Computed values

Compound & Space group & Case & Method & Average volume per atom [Å3/atom] & experimental value \\
\hline
WTi3O8 & Immm & - & PET-OMat-S (machine-learned potential) & 11 & - \\
strontium lead magnesium hydride (SrPbMgH$_6$) & P3m1 & - & hybrid DFT (HSE06) & 12 & - \\
Hf2MnNi3 & R-3m & spins parallel & DFT (LDA) & 13 & - \\
bismuth chloride (BiCl$_3$) & Pmmn & - & HSE06+D3 & 30 & BiCl3 (Pna21): volume = 27.58 Å³/atom (diffraction) \\
W-Mo compound WMo$_2$ & P$\bar{1}$ & at 10 GPa & DFT-PBEsol & 15 & - \\
AsO$_2$ & C2/m & - & rev-vdW-DF2 & 12 & AsO2 (Pnma): volume = 13.63 Å³/atom (diffraction) \\
lanthanum bismuth oxide (LaBiO$_4$) & C2/c & - & DFT-PBEsol & 15 & - \\
scandium copper germanide (Sc$_2$Cu$_6$Ge) & C2/m & +1.5% uniaxial strain along [100] & MACE-MPA-0 (machine-learned potential) & 15 & - \\
yttrium platinum aluminum germanide (YPtAlGe) & Cmcm & -3% biaxial strain in the (001) plane & PET-OMAD-S (machine-learned potential) & 18 & - \\
ordered Sn$_{0.5}$Ge$_{0.5}$ & Pmma & - & BLYP & 33 & - \\
ScInN2 & R-3m & - & PET-MAD-S 1.6 (machine-learned potential) & 12 & - \\
Mo-Ir-Pt compound Mo$_2$IrPt$_5$ & Amm2 & -2% biaxial strain in the (001) plane & DFT-PBEsol & 15 & - \\
As$_2$SnTeSe$_4$ & P1 & - & PET-OMAD-S+D3(BJ) (machine-learned potential) & 26 & - \\
C$_8$H$_8$P$_2$Se$_2$ & C2/c & at 3 GPa & rVV10 & 11 & - \\
Zr-Hg-Al compound Zr$_2$HgAl & Amm2 & - & PET-OMat-S (machine-learned potential) & 21 & - \\
Pd-Co-Al compound Pd$_6$CoAl$_2$ & Fmmm & - & DFT (r2SCAN) & 14 & - \\
lead silicide (Pb$_7$Si) & P$\bar{4}$m2 & - & DFT (r2SCAN) & 39 & - \\
Al$_3$Y$_3$AgCuHg & P$\bar{6}$ & - & DFT (r2SCAN) & 21 & - \\
ordered Cd$_{0.25}$Zn$_{0.75}$O & R$\bar{3}$m & - & DFT-PBEsol & 11 & - \\
C$_{10}$H$_{14}$MgN$_4$O$_8$ & P$\bar{1}$ & at 1 GPa & PET-MAD-S 1.6+D3(BJ) (machine-learned potential) & 9 & C10H14MgN4O8 (P-1) at ambient pressure: volume = 9.69 Å³/atom (293 K, diffraction) \\
ordered Nb$_3$In$_{0.5}$Ga$_{0.5}$ & Pm$\bar{3}$ & +2.4% uniaxial strain along [111] & PET-OMAD-S (machine-learned potential) & 18 & - \\
tantalum vanadium silicide (TaV$_2$Si$_6$) & C222 & +3% biaxial strain in the (001) plane & DFT (r2SCAN) & 14 & - \\
beryllium tin mercury selenide (BeSn$_2$HgSe$_4$) & P2/m & - & PET-OMat-S (machine-learned potential) & 24 & - \\
La-Au-Hg compound LaAu$_2$Hg$_2$ & I4/mmm & - & GAM & 27 & - \\
Ni3Te2 & Cmcm & - & DFT (r2SCAN) & 16 & Ni3Te2 (P21/m): volume = 17.41 Å³/atom (diffraction) \\
palladium silicide (Pd$_5$Si$_2$) & C2/c & at 2 GPa & DFT-PBEsol & 14 & - \\
β-USi$_2$ & - & +2% biaxial strain in the (10-10) plane & DFT-PBEsol & 18 & unstrained USi2 (P6/mmm): volume = 20.08 Å³/atom (diffraction) \\
Pt-Ir-Co compound Pt$_3$Ir$_2$Co$_5$ & P3m1 & +2.25% biaxial strain in the (0001) plane & DFT-PBEsol & 13 & - \\
Ba$_3$Sr$_3$Pb$_2$SbGe$_3$ & C2 & - & GAM & 38 & - \\
Au-Ag-In compound Au$_7$Ag$_2$In$_2$ & Immm & - & MACE-MPA-0 (machine-learned potential) & 20 & - \\
Cr-Pd compound Cr$_3$Pd & Pm$\bar{3}$n & - & DFT-PBEsol & 12 & - \\
niobium platinum oxide (Nb$_3$PtO$_8$) & Cm & - & SevenNet-0 (machine-learned potential) & 14 & - \\